r2SCAN predicts that La2CuTiS6 in Fm-3m has an average volume per atom of 20.5 Å³ per atom.

WC gives an atomically thin sheet of Bi2Te2Se (biaxial in-plane strain ε = +3%) an average electron effective mass of 0.08 m0.

PBEsol predicts that cubic potassium trifluoromanganate (remark: not the ground state) has an average volume per atom of 14.8 Å³ per atom. As measured, KMnF3 (Pm-3m) has a volume of 14.70 Å³/atom (298 K, diffraction).

r2SCAN predicts that InGaN2 in P3m1 (+3.6% shear strain between [0001] and [1-100]) has a calculated electronic band gap of 0.64 eV. Experimentally, In0.5Ga0.5N (alloy, wurtzite, P63mc) has a band gap of 1.75 eV (film, 295 K, optical absorption).

HSE06 predicts that an atomically thin sheet of SnSSe has a calculated electronic band gap of 1.68 eV.

PET-OMAD-S+D3(BJ) (machine-learned potential) predicts that the potassium silver zirconium sulfide KAgZrS3 in Cmcm has a Hill-averaged shear modulus GH of 29.16 GPa, a Young's modulus (Voigt–Reuss–Hill average) of 72.37 GPa, a Poisson's ratio νH in the Hill approximation of 0.241, a longitudinal sound velocity vl (polycrystalline) of 4.370 km s⁻¹, a polycrystalline shear wave velocity of 2.553 km s⁻¹ and a Debye characteristic temperature from elastic data of 307.1 K.

PBEsol predicts that perovskite caesium cadmium fluoride (-1% uniaxial strain parallel to [110]) has a calculated electronic band gap of 3.18 eV.

MACE-MPA-0 (machine-learned potential) predicts that WPBr in P-6m2 (remark: doubtful: it includes the strain energy of another functional's geometry) has a ΔEf of 0.11 eV atom⁻¹.

MACE-MPA-0 (machine-learned potential) gives AlB2-type titanium diboride in P6/mmm an average volume per atom of 8.5 Å³ per atom. Measurements on it find a volume of 8.55 Å³/atom (diffraction).

GFN1-xTB (tight binding) gives TaSi4C5 in Cm a mean density of states in a window of roughly ±0.2 eV centred on EF of 0.366 states/eV per atom, a Hill-averaged shear modulus GH of 85.44 GPa, a Young's modulus (Voigt–Reuss–Hill average) of 221.9 GPa, a Poisson's ratio νH in the Hill approximation of 0.299, a longitudinal sound velocity vl (polycrystalline) of 7.738 km s⁻¹ and a polycrystalline shear wave velocity of 4.145 km s⁻¹.

PBE gives B3Al3As3Bi2Sb in Cm an average electron effective mass of 0.06 m0.

optB88-vdW predicts that Sn2PF in Pmn21 has a calculated lowest direct bandgap of 1.101 eV.